{"compound": "thortveitite (scandium disilicate)", "space_group": "C2/m", "system": "Sb_Si, 1/6 substitution", "method": "PBEsol", "net spin moment of the cell [μB]": 1, "largest spin moment on one atom [μB]": 0.171}
{"compound": "YSc2InN4", "space_group": "R-3m", "system": "C substituting for N (next to 3 In and 3 Sc), 6.25% C", "method": "PBEsol", "lattice constant a [Å]": 3.286, "lattice constant c [Å]": 31.73, "mean distance from the doped site to its 6 nearest neighbours [Å]": 2.289, "change in volume per atom [%]": 0.701}
{"compound": "Hg2Zn3S4Se", "space_group": "R3m", "method": "PBEsol", "shear modulus (Hill average) [GPa]": 23.41, "Young's modulus (Hill average) [GPa]": 62.84, "elastic constant C11 [GPa]": 94.58, "elastic constant C12 [GPa]": 50.59, "elastic constant C13 [GPa]": 46.29}
{"compound": "cubic diamond (carbon)", "method": "PBE", "volume [Å³ per atom]": 5.7, "expt.": "volume 5.67 Å³/atom (293 K, diffraction)"}
{"compound": "HfNbC2", "space_group": "R-3m", "system": "Mo substituting for Nb, 1 in 7", "method": "r2SCAN", "density of states within about 0.4 eV of the Fermi level [states/eV per atom]": 0.304}
{"compound": "CsCl-type OsZr", "method": "PBE", "density of states within about 0.4 eV of the Fermi level [states/eV per atom]": 0.225}
{"compound": "indium(III) nitride (InN)", "system": "Ti_In, 1/18 substitution", "method": "r2SCAN", "calculated widest gap near the Fermi level [eV]": 0.403, "calculated gap between filled and empty levels [eV]": 0.000, "expt.": "undoped InN (wurtzite, P63mc): band gap 0.7 eV (298 K, approximate)"}
{"compound": "C15 HfFe2", "space_group": "Fd-3m", "system": "Mn_Fe, doped with 25% manganese", "method": "PW91", "density of states within about 0.4 eV of the Fermi level [states/eV per atom]": 0.909, "spin polarisation near the Fermi level [%]": 14.74, "net spin moment of the cell [μB]": 5.867, "largest spin moment on one atom [μB]": 1.822}
{"compound": "CoAl6", "space_group": "C2/m", "method": "PBEsol", "density of states within about 0.2 eV of the Fermi level [states/eV per atom]": 0.437}
{"compound": "indium(III) bromide (InBr3)", "space_group": "C2/m", "system": "ultrathin sheet, layer count 2", "method": "PBE+D3(BJ)", "mean electron mass [electron masses]": 0.48}
{"compound": "Hf2P3I3", "space_group": "Pm", "system": "sheet, 3 layers", "method": "PBE", "remark": "doubtful", "work function [eV]": 4.13}
{"compound": "GeSi3O8", "space_group": "Immm", "system": "neutral Ge-on-Si antisite (site 2 of 2), 36-atom cell", "method": "PBE", "mean outward shift of the defect site's first shell of neighbours [Å]": 0.070, "largest shift of a host atom [Å]": 0.090}
{"compound": "Sc3Ta3Al2N2", "space_group": "Amm2", "method": "LDA", "remark": "doubtful: it includes the strain energy of another functional's geometry", "energy of formation [eV per atom]": -0.96}
{"compound": "ordered Mg0.5Zn0.5O", "space_group": "Amm2", "system": "neutral V_O (site 1 of 6), relative to the pure elements, supercell of 24 atoms", "method": "PBE+D3", "remark": "doubtful: it includes the strain energy of another functional's geometry", "defect formation energy [eV]": 5.37}
{"compound": "InGaAlAs3", "space_group": "P3m1", "system": "neutral V_As (next to 3 Al and 1 In), relative to the pure elements, supercell of 24 atoms", "method": "PBE+D3(BJ)", "remark": "doubtful: it includes the strain energy of another functional's geometry", "defect formation energy [eV]": 3.23}
{"compound": "wurtzite magnesia(11-20) surface", "system": "film thickness 8.3 Å", "method": "vdW-DF-C09", "remark": "doubtful: it includes the strain energy of another functional's geometry", "surface energy [J/m²]": 1.71, "expt.": "MgO (Fm-3m): mean surface energy 1.04 J/m² (powder, smoke particles, heat of solution)"}
{"compound": "FeCo3", "space_group": "Pm-3m", "system": "(111) surface, 4.0 Å film", "method": "vdW-DF-cx", "net moment [μB per atom]": 1.97}
{"compound": "ordered MoSe0.5S1.5", "space_group": "Cm", "system": "ultrathin sheet, layer count 2", "method": "HSE06", "remark": "doubtful", "ionization potential [eV]": 5.69}
{"compound": "CSi2N4(010) surface", "space_group": "P21/m", "system": "film thickness 4.1 Å", "method": "PBEsol", "electron affinity [eV]": 4.84}
{"compound": "LuScAlN3", "space_group": "Imm2", "method": "LDA", "calculated smallest direct gap [eV]": 0.989}
{"compound": "ordered Al0.25Ga0.75P", "space_group": "P-43m", "system": "Ni_Ga, 1/12 substitution", "method": "LDA", "remark": "doubtful: the moment doesn't fit the electron count, so bands are partly filled on this k-mesh", "net spin moment of the cell [μB]": 1.889, "largest spin moment on one atom [μB]": 0.674}
{"compound": "NaSrIn3P4", "space_group": "P-43m", "system": "Pb_Na, 1/4 substitution", "method": "r2SCAN", "substitution energy [eV]": 2.79}
{"compound": "Pd6Ge2Si", "space_group": "P-62m", "system": "(10-10) surface, 5.8 Å film", "method": "LDA", "density of states within about 0.2 eV of the Fermi level [states/eV per atom]": 0.369}
{"compound": "4H-elemental silver(0001) surface", "space_group": "P63/mmc", "system": "film thickness 16.7 Å", "method": "RPBE", "density of states within about 0.2 eV of the Fermi level [states/eV per atom]": 0.296}